- NbRh (#123), shear strain of +1.2% between the [100] and [001] directions: vdW-DF-cx (remark: without LO-TO splitting) highest-frequency Γ mode without LO–TO splitting 229 cm⁻¹
- Be₂SbN₃ (#36), at 10 GPa: r2SCAN+D3(BJ) (remark: without LO-TO splitting) highest-frequency Γ mode without LO–TO splitting 828 cm⁻¹
- tungsten silicide (#70): hybrid DFT (HSE06) (remark: without LO-TO splitting) highest-frequency Γ mode without LO–TO splitting 420 cm⁻¹; vs measured: WSi2 (I4/mmm): highest zone-centre phonon 450 cm⁻¹ (film, Raman scattering)
- ordered KTa₀.₇₅Nb₀.₂₅O₃ (#229): DFT (r2SCAN) (remark: without LO-TO splitting) highest-frequency Γ mode without LO–TO splitting 891 cm⁻¹
- MgZr₄InC₂ (#187): hybrid DFT (HSE06) (remark: without LO-TO splitting) highest-frequency Γ mode without LO–TO splitting 580 cm⁻¹
- HgGeS (#156): rVV10 (remark: without LO-TO splitting) highest-frequency Γ mode without LO–TO splitting 342 cm⁻¹
- CaTiPt₂Sn (#119): hybrid DFT (HSE06) (remark: without LO-TO splitting) highest-frequency Γ mode without LO–TO splitting 240 cm⁻¹
- ZrAlSe (#129): PET-OMat-S (machine-learned potential) (remark: without LO-TO splitting) highest-frequency Γ mode without LO–TO splitting 365 cm⁻¹
- ZrMoGe₂Si₂ (#12): DFT-PBEsol (remark: without LO-TO splitting) highest-frequency Γ mode without LO–TO splitting 312 cm⁻¹
- Heusler ZrNi₂In: DFT (r2SCAN) (remark: without LO-TO splitting) highest-frequency Γ mode without LO–TO splitting 202 cm⁻¹
- Zr2WGe2Si4 (C222): DFT-PBEsol (remark: without LO-TO splitting) highest-frequency Γ mode without LO–TO splitting 371 cm⁻¹
- AgAuICl (#8): DFT-PBEsol (remark: without LO-TO splitting) highest-frequency Γ mode without LO–TO splitting 320 cm⁻¹
- TaV₂C₂ (#166), constrained to the HfV₂C₂ lattice: MACE-MPA-0 (machine-learned potential) (remark: without LO-TO splitting) highest-frequency Γ mode without LO–TO splitting 521 cm⁻¹
- ordered In₀.₅Ga₀.₂₅Al₀.₂₅As₀.₇₅P₀.₂₅ (#8), biaxial ε∥ = +1%, (001) plane: MACE-MPA-0+D3(BJ) (machine-learned potential) (remark: without LO-TO splitting) highest-frequency Γ mode without LO–TO splitting 342 cm⁻¹
- ZrCu₂Ga (#225), -2.25% [111] uniaxial strain: DFT (r2SCAN) (remark: without LO-TO splitting) highest-frequency Γ mode without LO–TO splitting 223 cm⁻¹
- barium disulfide (#71): N12 (remark: without LO-TO splitting) highest-frequency Γ mode without LO–TO splitting 492 cm⁻¹; vs measured: BaS2 (C2/c): highest zone-centre phonon 474 cm⁻¹ (nanostructure, Raman)